Calculated properties

crystal & symmetry & system & method & remark & formation energy [eV/atom] & lab value \\
\hline
CaPbC2O6 & R-3 & - & r2SCAN & - & -2.00 & - \\
PtCo2NiSi8 & R3m & - & PBE & - & -0.43 & - \\
Mg3CdZn2O6 & Pm & - & r2SCAN & - & -2.18 & - \\
MgZn3GeO6 & R3m & - & SevenNet-l3i5 (machine-learned potential) & - & -1.55 & - \\
lithium metaniobate & Cmcm & - & RPBE & - & -2.39 & LiNbO3 (R3c): formation enthalpy = -1338 kJ/mol, or -2.774 eV/atom \\
Au5CuSn6 & P-3m1 & - & PBEsol & - & -0.20 & - \\
dilithium manganese silicate & Fmm2 & - & PBEsol & - & -2.30 & - \\
Ti2TaHfSi4 & Pmmm & - & PBEsol & - & -0.51 & - \\
CoCu & P$\bar{6}$m2 & - & PBEsol & - & 0.16 & - \\
YSc$_{2}$InN$_{4}$ & P4/mmm & - & r2SCAN & doubtful: it includes the strain energy of another functional's geometry & -1.51 & - \\
GaAlO$_{3}$ & Pm$\bar{3}$m & - & PBE & - & -1.52 & - \\
Zr$_{3}$SiO$_{8}$ & Amm2 & - & PBE & doubtful: it includes the strain energy of another functional's geometry & -3.14 & - \\
Y3Sc4N7 & R-3m & R-3m order with 29% unlike pairs & PET-MAD-S 1.6 (machine-learned potential) & - & -2.07 & - \\
Hf$_{3}$SiO$_{4}$ & Imm2 & - & r2SCAN & doubtful: it includes the strain energy of another functional's geometry & -2.22 & - \\
K$_{2}$TaNbO$_{6}$ & Pm & - & PBEsol & - & -2.70 & - \\
Ge$_{4}$SSe$_{2}$Te & Cm & - & r²SCAN+rVV10 & doubtful: it includes the strain energy of another functional's geometry & -0.14 & - \\
Si$_{2}$CGe & P3m1 & - & r2SCAN & doubtful: it includes the strain energy of another functional's geometry & 0.33 & - \\
IrO2 & P42/mnm & - & PBE & doubtful: it includes the strain energy of another functional's geometry & -0.79 & formation enthalpy = -241.5 kJ/mol (298 K) \\
CrNbN$_{2}$ & P$\bar{6}$m2 & FM spin arrangement & r²SCAN+rVV10 & - & -0.86 & - \\
Pt$_{3}$Cd$_{3}$AlAs & Pmm2 & - & r²SCAN+rVV10 & doubtful: it includes the strain energy of another functional's geometry & -0.36 & - \\
AuAg9In2 & Cmmm & - & optB88-vdW & doubtful: it includes the strain energy of another functional's geometry & -0.02 & - \\
GaAl$_{5}$N$_{6}$ & P3m1 & - & PBEsol & - & -1.35 & - \\
InAlB$_{2}$N$_{4}$ & P3m1 & - & LDA & - & -0.71 & - \\
NiAuCu2In2 & P3m1 & - & BLYP & - & 0.03 & - \\
orthorhombic perovskite barium titanium oxide & - & - & PBE & - & -3.10 & BaTiO3 (P4mm): formation enthalpy = -1659.8 kJ/mol (298 K) \\
ferroelectric lithium metatantalate & - & - & WC & doubtful: it includes the strain energy of another functional's geometry & -2.86 & formation enthalpy = -2.935 eV/atom (rhombohedral, powder, 298 K, oxide melt solution calorimetry with thermochemical cycle) \\
Ni$_{2}$Ge$_{3}$ & P$\bar{3}$m1 & - & PET-OMat-S (machine-learned potential) & - & -0.08 & - \\
ordered Nb$_{0.25}$Ta$_{0.75}$Si & Pmmm & - & PBEsol & - & -0.33 & - \\
Rb2CaSnBr6 & P4/mmm & - & PET-OMat-S (machine-learned potential) & - & -1.68 & - \\
NbAs2 & I4/mmm & - & PET-MAD-S 1.6 (machine-learned potential) & - & -0.38 & - \\
Y$_{2}$OTe$_{2}$ & P$\bar{6}$m2 & - & MACE-MPA-0 (machine-learned potential) & - & -1.90 & - \\
KPbCl$_{3}$ & Pm$\bar{3}$m & - & PBEsol & - & -1.43 & - \\